Computed values

| Crystal | Symmetry | Case | Method | Remark | Result | experiment |
|---|---|---|---|---|---|---|
| Al₅N₃As₂ | R3m | - | PET-OMAD-S (machine-learned potential) | - | cell volume per atom 14.1 Å³ per atom | - |
| VMo₈ | I4/mmm | - | HSE06 | - | density of states within about 0.2 eV of the Fermi energy 0.419 states/eV per atom | - |
| HfAuAg | I4mm | - | HSE06 | doubtful: it includes the strain energy of another functional's geometry | ΔH_f -0.28 eV atom⁻¹ | - |
| CsY₂TlSe₄ | P6̄m2 | - | SG4 | - | cell volume per atom 29.4 Å³ per atom | - |
| Zr₂Si | Pnma | - | PET-MAD-S 1.6 (machine-learned potential) | - | cell volume per atom 19.9 Å³ per atom | Zr2Si (I4/mcm): volume = 19.39 Å³/atom (diffraction) |
| K2MgZrSe3S | C2/m | C2/m order with 44% unlike pairs | SCAN+rVV10 | doubtful: it includes the strain energy of another functional's geometry | energy relative to the Pm ordering 8.214 meV/atom | - |
| NbAu | P4/mmm | +1% biaxial strain in the (001) plane | PET-OMat-S (machine-learned potential) | - | cell volume per atom 17.9 Å³ per atom | - |
| SiTe | Cmc2₁ | initialized in the P21 phase | HSE06 | - | calculated band-gap energy 1.02 eV | SiTe (amorphous): optical gap = 1.24 eV (mobility edge to mobility edge transition, pump-probe reflectivity) |